Calculated properties

formula, space group, system, measured, theory, remark, magnetization M [μ_B/atom]
CoFe7, Fm-3m, -, -, MS1, "doubtful: the cells may be in different spin or electronic states, so their differences needn't come from the stated change", 0.21
HfV2SnS8, P2/m, "collinear AFM, moments changing sign from one (001) plane to the next", -, HSE06+D3(BJ), -, 0.01
BaV3O8, C2/m, "+2% biaxial strain in the (001) plane, other dimensions held", -, DFT-PBEsol, -, 0.08
UPS, I4/mmm, -, "UPS (P4/nmm): saturation moment per atom = 0.3467 μB (5 K, spontaneous moment from easy-axis magnetisation)", PBEsol+SOC, doubtful, 0.29